corundum-type O₃Ti₂ [R-3c]
functional: PBE
remark: doubtful
density of electronic states g(E) within roughly 0.2 eV on either side of the Fermi level: 0.421 states/eV per atom

Ga4TeSe3 [P3m1], +2.4% biaxial strain in the (0001) plane, other dimensions held
functional: PET-OMat-S+D3(BJ) (machine-learned potential)
strain energy: 9.477 meV/atom
mean in-plane stress σ_∥ (positive = tensile): 2.324 GPa

α′-Ag₃In, +1.6% biaxial strain in the (111) plane, other dimensions held
functional: PBE+D3(BJ)
mean carrier speed at the Fermi energy: 11.92 10⁵ m/s
strain energy: 5.170 meV/atom
mean in-plane stress σ_∥ (positive = tensile): 2.900 GPa

GeSi₃Ti₂W₂ [Pm]
functional: PBE
density of electronic states g(E) within roughly 0.2 eV on either side of the Fermi level: 0.447 states/eV per atom

GeSi [P3m1], +2% biaxial strain in the (10-10) plane
functional: PBE
V/N: 22.8 A^3/atom

CN₂Ti₃ [Immm], -2.4% biaxial strain in the (010) plane
functional: PBEsol
density of electronic states g(E) within roughly 0.2 eV on either side of the Fermi level: 0.337 states/eV per atom
strain energy: 26.33 meV/atom
mean in-plane stress σ_∥ (positive = tensile): -19.25 GPa

Sn3Pb3C4Ge2 [P3m1]
functional: LDA
remark: doubtful: it includes the strain energy of another functional's geometry
heat of formation: 0.98 eV/atom

NbS₃Se₃W₂, two-dimensional (2D) nanosheet
functional: PBE
remark: doubtful
electron work function: 5.79 eV

Fe₅W₃ [Im-3m]
functional: PBE
V/N: 13.1 A^3/atom

Ba₂O₆TiZr [P4/mmm], -2% uniaxial strain along [110]
functional: rigid-ion Morse (force field)
strain energy: 3.861 meV/atom
stress along the uniaxial loading direction (positive for tension): -4.634 GPa

CdPt₂Sr₂ [Immm], +4.5% shear strain between [100] and [010]
functional: PBEsol
density of electronic states g(E) within roughly 0.2 eV on either side of the Fermi level: 0.443 states/eV per atom
strain energy: 5.548 meV/atom
shear component of the stress tensor: 1.690 GPa

MoN₃Ti₂ [P-3m1], at 4.5 GPa
functional: PBEsol
density of electronic states g(E) within roughly 0.2 eV on either side of the Fermi level: 0.494 states/eV per atom

full-Heusler AlRu₂Ta
functional: PBE
V/N: 14.8 A^3/atom

Cr₂Hf₂N₅Zr [R3m], +1% biaxial strain in the (0001) plane
functional: MACE-MPA-0 (machine-learned potential)
V/N: 10.7 A^3/atom

GaB3N3Sb [Pmm2]
functional: PBE+D3(BJ)
V/N: 18.2 A^3/atom

Ni₄SiTb [Cmmm], +0.5% biaxial strain in the (001) plane
functional: PBE
magnetic moment per atom: 1.02 μB per atom

AsGaInP [P3m1], -2% uniaxial strain along [0001]
functional: PET-OMat-S (machine-learned potential)
lowest zone-centre optic mode frequency (negative when imaginary): 48.17 cm⁻¹

Co₁₀Fe₃Pt [P3m1], -1% biaxial strain in the (0001) plane
functional: PBEsol
magnetic moment per atom: 1.64 μB per atom

AgGaSSe [I212121]
functional: SevenNet-0 (machine-learned potential)
V/N: 23.9 A^3/atom

Ag₃Pd₃Sn₂ [P-6m2]
functional: r2SCAN
V/N: 17.3 A^3/atom

GaB2As3 [P3m1]
functional: r2SCAN
elastic constant C33: 271.6 GPa
elastic constant C44: 74.91 GPa
VRH Poisson's ratio: 0.184
Vickers hardness (empirical model): 12.79 GPa
longitudinal sound speed in the polycrystalline material: 6.436 km/s
shear sound speed (polycrystalline): 4.005 km/s

NbS₄V, two-dimensional (2D) nanosheet
functional: PBE
mean nearest-neighbor separation: 2.408 angstrom
out-of-plane distance between the outermost atoms: 3.100 angstrom
lattice parameter a: 3.279 angstrom
b: 5.663 angstrom
average nearest-neighbor distance at the 6-coordinate V site: 2.398 angstrom

CaF2 [Fm-3m]
functional: SevenNet-0 (machine-learned potential)
V/N: 14.0 A^3/atom
experiment: volume = 13.59 Å³/atom (298 K, diffraction)

SrCaVO4 [I4mm]
functional: PBEsol
remark: doubtful: it includes the strain energy of another functional's geometry
heat of formation: -2.89 eV/atom